Simulation summary

Compound	Space group	Case	Functional	Remark	Result	observed
GaNiSr₂	R3m	-	r2SCAN	-	volume 31.9 Å^3/atom	-
NdCoGa	Pnma	-	r2SCAN	4f moments left out	net magnetization 0.00 Bohr magnetons per atom	-
Ag2VO2(PO4)	C2/m	-	HSE06	-	volume 12.7 Å^3/atom	volume 12.33 Å³/atom (diffraction)
AuMgGd	P6̄2m	-	r2SCAN	-	calculated electronic band gap 0.00 eV	-
ZnGa10O16	R3m	-	HSE06	-	calculated electronic band gap 3.99 eV	-
TiLaSb₃	Pbcm	-	r²SCAN+rVV10	-	bulk modulus B_0 70 GPa	-
CoLi₂Si₄O₁₀	P2₁2₁2₁	-	r²SCAN+U	-	D_calc 2.49 g/cc; E_hull (compound itself excluded from the hull) 61 meV/atom	-
NiTe	R-3m	-	r²SCAN+rVV10	-	D_calc 7.37 g/cc; E_hull (compound itself excluded from the hull) 26 meV/atom; atomization energy per atom 3.89 eV per atom; DOS at the Fermi level 0.68 per eV per atom	NiTe (NiAs type, P63/mmc): density 8.37 g/cm³ (X-ray density, X-ray powder diffraction); NiTe (P63/mmc): cohesive energy 660 kJ/mol (heats of formation)
AlCdCuTe₃	Cm	-	r²SCAN+rVV10, with faces that a learned potential relaxed and DFT didn't	-	5 nm particle formation energy from slabs optimized with a machine learning potential rather than DFT -0.305 eV per atom	-
In₂SiS	I4̄2d	-	HSE06+D3	-	net magnetization 0.00 Bohr magnetons per atom	-
Mn6Co5Ga	P3m1	(10-12) surface	r2SCAN	-	surface energy per unit area 2.10 J/m^2	-
BiS2	C2/m	-	HSE06+D3	-	volume 22.5 Å^3/atom	-